| Compound | Symmetry | System | Functional | Volume [Å³ per atom] | experiment |
|---|---|---|---|---|---|
| Al8Cu2Ni5Ir | Cmmm | uniaxial strain ∥ [100]: +1.2% | PBEsol | 12.3 | - |
| Mo3InTe3 | P63/m | - | PET-OMAD-S (machine-learned potential) | 24.7 | - |
| Ge3Ga2Te6 | R3m | -1% (0001) biaxial strain | vdW-DF-cx | 27.3 | - |
| MnCdO2 | R-3m | -2.4% (0001) biaxial strain | SevenNet-l3i5 (machine-learned potential) | 12.2 | - |
| SnPbSb2 | R3m | - | PBE+D3(BJ) | 40.0 | - |
| Mo2WNb | P2/m | +1% (001) biaxial strain | revTPSS | 16.2 | - |
| In2ZnSiO6 | P-6m2 | - | PBE | 12.1 | - |
| HfSe2 | P2_1/c | - | SevenNet-0 (machine-learned potential) | 23.3 | - |
| BaY2MnO5 | Immm | - | SevenNet-0 (machine-learned potential) | 14.7 | - |
| NiFe2MnB2 | Cmm2 | - | PBEsol | 8.6 | - |
| PtCs2C2 | P-3m1 | - | PBEsol | 28.2 | volume = 28.71 Å³/atom (diffraction) |
| CoIr | R-3m | uniaxial strain ∥ [11-20]: +3.6% | LDA | 12.4 | - |
| MoWN2 | P3m1 | uniaxial strain ∥ [11-20]: +2.4% | PBE | 10.3 | - |
| ScLa3O6 | Pm | - | r2SCAN | 15.7 | - |
| Sn2SiGeO8 | Cmmm | - | SevenNet-0 (machine-learned potential) | 10.7 | - |
| rhombohedral Al4C3 | R-3m | +1.5% biaxial strain in the (11-20) plane | PBEsol | 11.7 | unstrained Al4C3 (R-3m): volume = 11.42 Å³/atom (diffraction) |